Q: What does WC give for CoNi (Pm$\bar{3}$m, no. 221)?
A: The calculated electronic band gap is 0.0 eV.

Task: estimate the r²SCAN result for Be$_2$Cd$_3$Se$_3$Te$_2$ (R3m, no. 160).
Answer: calculated electronic band gap 0.8 eV

Task: estimate the HSE12s result for hexagonal CW (P$\bar{6}$m2, no. 187) (uniaxial strain ∥ [11$\bar{2}$0]: -1.5%).
Answer: calculated electronic band gap 0.0 eV
Experiment gives unstrained CW (P-6m2) a band gap of 0 eV (a metal, no gap).

Task: estimate the HSE result for Al$_2$GeLi$_2$O$_6$ (C2/m, no. 12).
Answer: calculated electronic band gap 6.7 eV

Q: What does DSH give for C8H10 (P21/c) (at 4 GPa)?
A: The calculated electronic band gap is 6.3 eV.

Task: estimate the HSE06@PBE result for Cd$_2$S$_2$SeZn (P3m1, no. 156) (P = 3 GPa).
Answer: calculated electronic band gap 1.6 eV

Q: What does GW (G0W0@r²SCAN) give for Na2H4AlO4Cl (P4/nmm)?
A: The calculated electronic band gap is 7.8 eV.

Task: estimate the GGA-PBEsol result for Au$_6$NiPd (I4/mmm, no. 139) (ε$_{biax}$ = +2% in the (001) plane).
Answer: calculated electronic band gap 0.0 eV

Q: What does LDA give for Ni$_2$Si$_3$V (Fmmm, no. 69)?
A: The calculated electronic band gap is 0.0 eV.

Q: What does SOGGA11 give for CuAuAgIn (Pmm2)?
A: The calculated electronic band gap is 0.0 eV.

Task: estimate the AM05 result for Al$_4$Ga$_2$P$_3$Sb$_3$ (P$\bar{4}$m2, no. 115) (P$\bar{4}$m2 ordering, 44% unlike pairs).
Answer: calculated electronic band gap 0.5 eV

Task: estimate the SCAN result for BaGe$_7$P$_{12}$ (R$\bar{3}$, no. 148) (+2% (0001) biaxial strain, out-of-plane dimension fixed).
Answer: calculated electronic band gap 1.2 eV
Measurements on unstrained BaGe7P12 (R-3) find a band gap of 1.6 eV (powder, diffuse reflectance).

Q: What does B3LYP give for ilmenite-type MgO$_3$Si?
A: The calculated electronic band gap is 8.6 eV.
In the lab, MgO3Si (enstatite, Pbca) shows a band gap of 8.8 eV (300 K, normal-incidence specular reflectance).

Q: What does LDA give for β-InSe (uniaxial strain ∥ [0001]: +2%)?
A: The calculated electronic band gap is 0.4 eV.
When unstrained InSe (P63/mmc) is measured, the band gap is 1.34 eV (12 K, photoluminescence).

Q: What does HSEsol give for S (C222$_1$, no. 20)?
A: The calculated electronic band gap is 2.6 eV.
Measurements on S (Fddd) find a band gap of 2.65 eV (298 K).

Q: What does BLYP give for AlBGa$_3$P$_5$ (R3m, no. 160)?
A: The calculated electronic band gap is 0.8 eV.

Task: estimate the HSE result for MgZn6S6Se (R3m) (-1% biaxial strain in the (0001) plane).
Answer: calculated electronic band gap 2.8 eV

Q: What does HSE give for CuLiMn$_4$Pt$_2$ (C222, no. 21)?
A: The calculated electronic band gap is 0.0 eV.

Q: What does HSE give for Ca$_4$CsK$_2$P$_4$Rb (I4mm, no. 107)?
A: The calculated electronic band gap is 2.2 eV.

Q: What does HSEsol give for C4H12AuN2O6 (C2/c)?
A: The calculated electronic band gap is 0.0 eV.

Task: estimate the HSE result for AgBi$_2$FS$_3$ (P2$_1$/m, no. 11).
Answer: calculated electronic band gap 1.3 eV

Task: estimate the GLLB-SC result for As$_2$GaInORb$_2$ (Cm, no. 8) (P = 1 GPa).
Answer: calculated electronic band gap 2.0 eV

Q: What does HSE give for PtS$_8$SnTi$_2$ (P3m1, no. 156) (ε$_{biax}$ = -1.6% in the (0001) plane)?
A: The calculated electronic band gap is 0.9 eV.

Q: What does AM05 give for Na2AgBiS4 (P4/n) (P-4 order with 33% unlike pairs)?
A: The calculated electronic band gap is 0.0 eV.